Computed values

PET-OMat-S (machine-learned potential) run on iron metagermanate clinopyroxene finished: volume = 12 Å³ per atom [expt.: volume = 11.40 Å³/atom (diffraction)]
EV93 run on Co4NiCu2 [R3m] finished: DOS within ~0.4 eV of E_F = 0.943 states/eV per atom, spin polarization near the Fermi level = -67.53 %, largest local spin magnetic moment μ_spin = 1.717 μ_B
HSEsol run on Fe2Co [P-6m2], (11-20) slab, thickness t = 7.3 Å (remark: doubtful: the cells may differ in a second way, such as a distortion that only some of them made, so their differences needn't come from the stated change) finished: DOS within ~0.2 eV of E_F = 0.337 states/eV per atom, spin polarization near the Fermi level = -12.43 %, largest local spin magnetic moment μ_spin = 3.250 μ_B
LDA run on InGa2P2Sb [Imm2], (010) slab, thickness t = 6.2 Å finished: work function = 4.9 eV
AM05 run on MgLa2GeO6 [R-3], Ir_{Mg} center, 1 of 4 replaced (remark: doubtful: it includes the strain energy of another functional's geometry) finished: substitution energy = 7.8 eV
r²SCAN run on TiNb3C2N2 [R3m], Se substituting for C (next to 3 Nb and 3 Ti), 1 in 8 finished: DOS within ~0.4 eV of E_F = 0.380 states/eV per atom
LDA run on PrSF [P4/nmm], O substituting for F, 12.5% O finished: net spin magnetic moment per cell = 15 μ_B, largest local spin magnetic moment μ_spin = 1.896 μ_B
GGA-PBEsol run on Ca3CrN3 [Cmcm], (001) surface, 7.5 Å film finished: net spin moment = 0.1 μB/atom
HSE run on InBiSe2 [R3m], (11-20) slab, thickness t = 4.2 Å finished: mean nearest-neighbour distance = 2.730 Å, z_max − z_min of the slab's atomic positions = 2.375 Å, minimum interatomic distance = 2.665 Å
HSE run on CaBi [P4/mmm] finished: DOS within ~0.4 eV of E_F = 0.297 states/eV per atom
r²SCAN run on In7GaP6As2 [Pm], neutral In_{As} center (next to 4 In), 32 atoms per supercell, pure elements as reference (remark: doubtful) finished: ΔE_f = 2.4 eV
rVV10 run on W2Se3Te [P2/m], atomically thin sheet, 1 ML finished: cleavage energy = 0.5 J/m^2
LDA run on K4CdBr6 [R-3c], neutral Br vacancy, 44-atom cell finished: net spin magnetic moment per cell = 1 μ_B, largest local spin magnetic moment μ_spin = 0.448 μ_B
PBEsol+D3(BJ) run on MgCd4Se2Te3 [Cm], (010) slab, thickness t = 4.5 Å (remark: doubtful: it includes the strain energy of another functional's geometry) finished: specific surface energy = 0.5 J/m^2
HSEsol run on Fe3PtNi2 [P4/mmm], (110) slab, thickness t = 7.3 Å finished: net spin moment = 2.0 μB/atom
HSE run on Cs2RbKCd4Sb2As2 [P1] finished: energy relative to the composition-weighted average of CsRbCd2SbAs and CsKCd2SbAs in their P1 forms = -0.371 meV atom⁻¹